We ran G0W0 with spin-orbit coupling on Cd4Te3Se in Pmm2 and found that its computed band gap is 1.39 eV. We ran r²SCAN on TaNi5Zn2 in I4/mmm and found that its computed band gap is 0.00 eV. We ran HSE06 on Sr₃Ga₂O₆ in R3̄ and found that its computed band gap is 4.46 eV. We ran HSE06 on AgCd2GaS4 in Pmn21 and found that its computed band gap is 2.22 eV. As measured, AgCd2GaS4 (Pmn21) has a band gap of 2.15 eV (300 K). We ran G0W0 with spin-orbit coupling on TlLaTiO₄ in P4/nmm and found that its computed band gap is 3.78 eV. We ran r2SCAN+U on chromium orthovanadate in C2/m and found that its computed band gap is 0.99 eV. In experiments on CrVO4 (Cmcm), the optical gap is 2.62 eV (from a Tauc plot for direct transitions, at room temperature, by optical absorption, on a pressed polycrystalline pellet). We ran DD-RSH-CAM with spin-orbit coupling on beta-HfMo2O8 in C2/c and found that its computed band gap is 5.55 eV. We ran HSE06 on Cd₄Te₃S in R3m and found that its computed band gap is 1.06 eV. We ran r²SCAN on Ti₂In in P6₃/mmc (non-spin-polarized) and found that its computed band gap is 0.00 eV. When KBaLaWO₆ in F4̄3m is calculated with HSE06, the computed band gap is 3.95 eV. We ran r²SCAN on MgAg₃Sn in P2₁/m and found that its computed band gap is 0.00 eV. When Al₆C₃N₂ in R3̄m is calculated with HSE06, the computed band gap is 0.37 eV. When MgBe₂Te₃ in Cc is calculated with G0W0 with spin-orbit coupling, the computed band gap is 3.12 eV. We ran r²SCAN on CrCoSi in Pnma and found that its computed band gap is 0.36 eV. We ran HSE06 on tin sesquioxide in R3̄ and found that its computed band gap is 3.27 eV. When Al2O3 in Pbcn is calculated with HSE06, the computed band gap is 7.57 eV. Measurements on Al2O3 (phase not stated) find a band gap of 9.0 eV (bulk).